Calculated properties

According to PBE+D3(BJ), β-magnesium arsenide (space group P-3m1) has an atomic volume of 21 Å³ per atom. Measurements on Mg3As2 (Pn-3m) find a volume of 22.70 Å³/atom (diffraction).